Computed values

Crystal; Space group; System; Functional; Remark; Result; measured
orthorhombic Ta₃W₂Mo; Cmmm, no. 65; -; DFT (r2SCAN); -; "N(E) within ~0.4 eV of E_F 0.658 states/eV per atom; max. Γ phonon freq. (computed cell) 233.4 cm-1; enthalpy of mixing ΔH_mix from the Cmmm end members W₅Mo and Ta₅Mo -116.5 meV/atom"; -
trigonal GeSi₆C; P3m1, no. 156; +1% biaxial strain in the (0001) plane; WC; -; N(E) within ~0.2 eV of E_F 0.095 states/eV per atom; -
3C-SiC; F-43m; -; DFT (PBEsol); -; volume 10.4 A^3/atom; volume = 10.35 Å³/atom (diffraction)
orthorhombic CsAgSiC; Ama2, no. 40; -; DFT (PBEsol); -; heat of formation 0.74 eV/atom; -
orthorhombic BiGaAlAs₃; C222₁, no. 20; -; hybrid DFT (HSE06); -; heat of formation -0.17 eV/atom; -
monoclinic SrGa₂O₄; P2₁, no. 4; -; r2SCAN+D3(BJ); -; volume 14.3 A^3/atom; SrGa2O4 (P21/c): volume = 14.42 Å³/atom (diffraction)
tetragonal KMg₄Sb₃; P4/mmm, no. 123; -; DFT (r2SCAN); -; orientationally averaged effective hole mass (harmonic average) 0.488 mₑ; -
YBiO2I2; P4mm; -; DFT-LDA; -; "lowest Γ-point phonon frequency excluding acoustic modes (imaginary reported as negative) 58.11 cm-1; direction-averaged optical dielectric constant 6.625; static refractive index n(0) averaged over directions 2.574; birefringence (n_e − n_o) -0.338"; -
rhombohedral NaBiSe₂; R3m, no. 160; -; rSCAN; -; orientationally averaged effective hole mass (harmonic average) 0.761 mₑ; -
tetragonal YZrIn; I4mm, no. 107; -; DFT (r2SCAN); -; "N(E) within ~0.2 eV of E_F 0.714 states/eV per atom; average electron speed at the Fermi level 3.796 10⁵ m/s; Drude plasma energy ħω_p averaged over directions 3.694 eV; basal-plane Drude plasma energy ħω_p 4.167 eV; c-axis Drude plasma frequency 2.493 eV; orientation-averaged ρλ product 16.75 10⁻¹⁶ Ω m²"; -
tetragonal Pd₂AuZn₃; P4/mmm, no. 123; at 2.5 GPa; DFT (r2SCAN); -; lowest Γ-point phonon frequency excluding acoustic modes (imaginary reported as negative) 62.95 cm-1; -
SnPtS3Se; Cm; +3% uniaxial strain along [001]; r2SCAN+D3(BJ); -; "E(ε) − E(0) 8.045 meV/atom; uniaxial stress (tension positive) 3.940 GPa"; -
tetragonal CdFe₂SiP; I4mm, no. 107; -; hybrid DFT (HSE06); -; volume 13.3 A^3/atom; -
cubic Ba₂LuFeO₆; Fm3̄m, no. 225; -; LC-ωPBE; not the ground state; "VRH Poisson's ratio 0.247; isotropic aggregate V_P 6.248 km/s; polycrystalline transverse sound velocity 3.619 km/s; Θ_D (elastic) 506.4 K"; -
tetragonal HfZr₂SiO₈; P4̄2m, no. 111; on the lattice of HfZr2TiO8; DFT (PBEsol); -; static relative permittivity 21.4; -
stannite Cu2ZnSiS4; I-42m; -; DFT (PBEsol); without LO-TO splitting; top zone-centre optical mode 496 cm-1; -